First-principles data

compound, space group, case, theory, remark, result, lab value
Nb2Pt3, "Immm, #71", -, DFT (LDA), -, V/N 15.5 Å³/atom, -
Cu2VTe2S2, "Cmm2, #35", -, r2SCAN+D3(BJ), -, formation enthalpy -0.42 eV/atom, -
ZrTe, P-6m2, -, PET-OMat-S (machine-learned potential), -, V/N 24.2 Å³/atom, volume 23.68 Å³/atom (diffraction)
CrGa2S4, P-3m1, -, r2SCAN+rVV10, without LO-TO splitting, highest optical phonon frequency at Γ 379 1/cm, -
RhCo3Zn4, P4/mmm, on the lattice of RhPt3Zn4, PBEsol+SOC, -, density of states within about 0.2 eV of the Fermi energy 1.479 states/eV per atom; maximum local spin moment 1.176 Bohr magnetons; maximum magnitude of the site-projected orbital moment 0.149 Bohr magnetons, -
RbAgSnCl6, "P312, #149", -, DFT-PBEsol, -, VRH shear modulus G 4.50 GPa; VRH Young's modulus 12.23 GPa; elastic tensor component C11 27.02 GPa; elastic tensor component C12 17.58 GPa; elastic tensor component C13 10.00 GPa, -
ordered Hf0.5Zr0.5Zn, "Fm-3m, #225", -, DFT-PBEsol, -, density of states within about 0.2 eV of the Fermi energy 0.254 states/eV per atom; avg. Fermi velocity vF 3.989 10⁵ m/s; ħω_p (directional average) 2.046 eV; mean ρ0 × λ over crystal directions 50.94 10⁻¹⁶ Ω m², -
ordered Mg0.5Cd0.5Al2O4, "F-43m, #216", -, PBEsol+D4, -, theoretical energy gap 3.65 eV, -
Be3MgS2Se2, "R3m, #160", -, SevenNet-l3i5 (machine-learned potential), without LO-TO splitting, highest optical phonon frequency at Γ 654 1/cm, -
RuCu2Al4, "I4/mmm, #139", -, DFT-PBEsol, -, V/N 14.4 Å³/atom, -
cesium hexachloroantimonate(V), "R-3, #148", +2.4% equibiaxial strain in (0001), r2SCAN+D3(BJ)-ATM, -, V/N 30.8 Å³/atom, -
Cd2La2Sb2N, "I4/mmm, #139", -, DFT-HSE06, -, min. optical phonon freq. at Γ (imag. as negative) 42.89 1/cm, -
WMo2Pt, "P4_2/mmc, #131", -, sX-LDA, -, density of states within about 0.2 eV of the Fermi energy 0.694 states/eV per atom, -
CsLiMnTe2, "I-4m2, #119", -, SevenNet-0 (machine-learned potential), not the ground state, VRH shear modulus G 6.93 GPa; VRH Young's modulus 18.47 GPa; elastic tensor component C11 34.36 GPa; elastic tensor component C12 13.17 GPa; elastic tensor component C13 13.88 GPa; elastic tensor component C33 20.54 GPa, -
CMo2, P-3m1, -, PET-OMAD-S (machine-learned potential), -, min. optical phonon freq. at Γ (imag. as negative) 169.3 1/cm, -
Lu2CrO6, "I-42m, #121", sheared by +1.5% between the [110] and [001] axes, DFT-HSE06, -, theoretical minimum direct band gap 3.843 eV, -